Calculated properties

Crystal & Symmetry & Case & measured & Functional & Result \\
\hline
cesium hexafluorobismuthate & R-3m, rhombohedral & - & - & GGA-PBE & net spin moment 0.00 μB per atom \\
IrCuGe & Fdd2, orthorhombic & - & - & r2SCAN meta-GGA & net spin moment 0.00 μB per atom \\
ordered WBr1.5Cl1.5 & Pmmn, orthorhombic & - & - & r²SCAN+U+rVV10 & net spin moment 0.00 μB per atom \\
CuBeAs & F-43m, cubic & - & - & AFQMC on cohesion (with the RPA's size correction) & AFQMC cohesive energy 3.36 eV atom⁻¹; correlation share of E_coh 54 % \\
NaRh6Si3B & P-6m2, hexagonal & - & - & r2SCAN meta-GGA & bulk modulus B_0 208 GPa \\
radium azide & P-1, triclinic & - & - & r2SCAN meta-GGA & E_form -0.18 eV atom⁻¹ \\
Tc5N3 & P-6m2, hexagonal & - & - & r2SCAN meta-GGA & net spin moment 0.00 μB per atom \\
CaCuBi & P63/mmc, hexagonal & spin-unpolarized & - & r²SCAN+rVV10 & calculated density 7.10 g cm⁻³; cohesive energy E_c 3.54 eV atom⁻¹; DOS at E_F 0.031 per eV per atom \\
ScV2Os & Fm-3m, cubic & - & - & r2SCAN meta-GGA & theoretical E_gap 0.00 eV \\
Rb6Cr5S8 & I4mm, tetragonal & - & - & r2SCAN meta-GGA & calculated density 3.25 g cm⁻³; decomposition energy (negative if stable) 37 meV per atom; cohesive energy E_c 3.47 eV atom⁻¹ \\
Cs2TaS3 & C2/m, monoclinic & - & - & HSE06 hybrid DFT & theoretical E_g^dir 1.58 eV \\
K2GeTeO6 & R3, rhombohedral & - & - & r²SCANh & theoretical E_g^dir 4.90 eV; calculated density 4.41 g cm⁻³ \\
Na4SnTe4 & P-421c, tetragonal & - & Na4SnTe4 (orthorhombic, P212121): density = 4.097 g/cm³ (X-ray density) & GGA-PBE & calculated density 3.83 g cm⁻³; decomposition energy (negative if stable) -16 meV per atom; cohesive energy E_c 2.62 eV atom⁻¹ \\
Cs2LiMnCl6 & I4/mmm, tetragonal & - & - & r²SCAN+U & E_form -1.88 eV atom⁻¹ \\
PaFe2P2 & I4/mmm, tetragonal & - & - & r2SCAN meta-GGA & net spin moment 0.00 μB per atom \\
Zr4OsIr2Cl2 & P-4m2, tetragonal & - & - & GGA-PBE & volume 21.3 Å³ per atom \\
ArCr2CCl2 & P-3m1, trigonal & - & - & r²SCAN+rVV10 & volume 17.0 Å³ per atom \\
RbAuI2 & R-3m, rhombohedral & - & - & GGA-PBE & volume 63.9 Å³ per atom \\
2H-gallium phosphide & - & - & GaP (P63mc): band gap = 2.19 eV (nanostructure, film, 10 K, photoluminescence excitation) & HSE06 hybrid DFT & theoretical E_g^dir 2.17 eV \\
Hf3BN & Cmcm, orthorhombic & - & - & r2SCAN meta-GGA & calculated density 13.00 g cm⁻³; decomposition energy (negative if stable) 66 meV per atom; cohesive energy E_c 7.15 eV atom⁻¹; DOS at E_F 0.51 per eV per atom \\
KAg4Br5 & I-4, tetragonal & - & - & r2SCAN meta-GGA & net spin moment 0.00 μB per atom \\
CsRaI3 & Pnma & - & - & GGA-PBE & volume 59.6 Å³ per atom \\
Li3Fe5S8 & P-4, tetragonal & - & - & r2SCAN meta-GGA & theoretical E_g^dir 0.27 eV \\
Cs2MgTiS4 & Fddd, orthorhombic & - & - & GGA-PBE & E_form -1.43 eV atom⁻¹ \\